Simulation summary

| Formula | Space group | System | Functional | Remark | Result | measured |
|---|---|---|---|---|---|---|
| TiPdGe | P4/nmm, No. 129 | - | PET-OMAD-S (machine-learned potential) | - | formation enthalpy -0.5 eV/atom | - |
| ZnGe2O5 | P-1, No. 2 | - | SevenNet-0 (machine-learned potential) | - | lowest optical phonon frequency at Γ (imaginary shown as negative) 93.99 cm-1 | - |
| ordered Si0.5Ge0.5 | P21/m, No. 11 | +2% biaxial strain parallel to (001) | DFT-PBEsol | without LO-TO splitting | maximum zone-center phonon frequency (no LO-TO splitting) 472 cm-1 | Si0.5Ge0.5 (diamond-type random alloy, Fd-3m): highest zone-centre phonon 490 cm⁻¹ (film, 300 K, Raman scattering) |
| NaZnO4 | P2/m, No. 10 | - | SevenNet-l3i5 (machine-learned potential) | - | cell volume per atom 11 A^3/atom | - |
| ZrWC | P3m1, No. 156 | - | DFT-PBEsol | - | elastic-constant Debye temperature TD 340.7 K | - |
| TlSbI4 | Cmmm, No. 65 | - | GW (G0W0@PBE) | - | calculated energy band gap 1.2 eV | - |
| Cu2Al3 | P-3m1, No. 164 | -1.6% biaxial strain parallel to (0001) | EAM (force field) | - | cell volume per atom 16 A^3/atom | - |
| Ba2TiSnO6 | P4/mmm | +4.5% biaxial strain in the (001) plane, other dimensions held | PET-OMat-S (machine-learned potential) | - | total energy per atom referenced to zero strain 52.02 meV atom⁻¹; average in-plane stress (σxx + σyy)/2 (tensile > 0) 11.79 GPa | - |
| CoAgCu | Imm2, No. 44 | - | PET-OMat-S (machine-learned potential) | - | incompressibility 124 GPa | - |
| MgCd2ZnO4 | P3m1, No. 156 | - | DFT-PBE | - | formation enthalpy -1.5 eV/atom | - |
| MoFe2Al | I4/mmm | - | DFT-PBEsol | - | net magnetic moment μ 0.0 μ_B/atom | - |
| NbN | Fm-3m, No. 225 | - | DFT-r2SCAN | - | density of states within about 0.2 eV of the Fermi energy 0.502 states/eV per atom | - |
| Pb3Tl2O5F2 | I4/mmm, No. 139 | - | DFT-PBEsol | - | formation enthalpy -1.1 eV/atom | - |
| CsRbMg2Cl6 | P-6m2, No. 187 | - | DFT-PBEsol | - | calculated energy band gap 4.8 eV | - |
| GeSi2 | Cm, No. 8 | +2% [100] uniaxial strain | GFN1-xTB (tight binding) | - | cell volume per atom 23 A^3/atom | - |
| Ba3SeTe2 | P-6m2, No. 187 | P-6m2 ordering, 19% unlike pairs | DFT-PBEsol | - | formation enthalpy -1.8 eV/atom | - |
| Ba2BiNbO6 | P4/mmm, No. 123 | under 12 GPa pressure | PET-MAD-S 1.6 (machine-learned potential) | - | cell volume per atom 14 A^3/atom | - |
| Ti4VCN4 | R3m, No. 160 | -0.75% biaxial strain parallel to (0001) | DFT-PBE | - | density of states within about 0.2 eV of the Fermi energy 0.475 states/eV per atom; total energy per atom referenced to zero strain 1.995 meV atom⁻¹; average in-plane stress (σxx + σyy)/2 (tensile > 0) -4.278 GPa | - |
| ScGa2AlO6 | R3, No. 146 | -1.5% biaxial strain parallel to (0001) | DFT-PBE | - | calculated energy band gap 3.9 eV | - |
| AlInGa6As8 | I-42m, No. 121 | - | DFT (LDA) | - | unit-cell parameter a 5.665 angstrom; unit cell dimension c 22.69 angstrom; volumetric mass density 5.289 g cm⁻³; mean nearest-neighbor separation 2.445 angstrom; minimum first-shell coordination distance d_min of Al 2.435 angstrom; d_max from Al to its first coordination shell 2.435 angstrom | - |
| CaAl2ZrSe6 | I-42m, No. 121 | - | SevenNet-0 (machine-learned potential) | without LO-TO splitting | maximum zone-center phonon frequency (no LO-TO splitting) 323 cm-1 | - |
| AlNbC2 | P63mc | on the lattice of GaNbC2 | DFT-r2SCAN | - | CBM effective mass 0.35 m_e | - |
| ZrSi2 | I4/mmm | - | DFT-PBE | - | density of states within about 0.2 eV of the Fermi energy 0.806 states/eV per atom; ⟨vF⟩ 4.573 10⁵ m/s | - |
| YScInAlO6 | R3, No. 146 | +1.5% [1-100] uniaxial strain | DFT-HSE06 | - | calculated energy band gap 5.2 eV | - |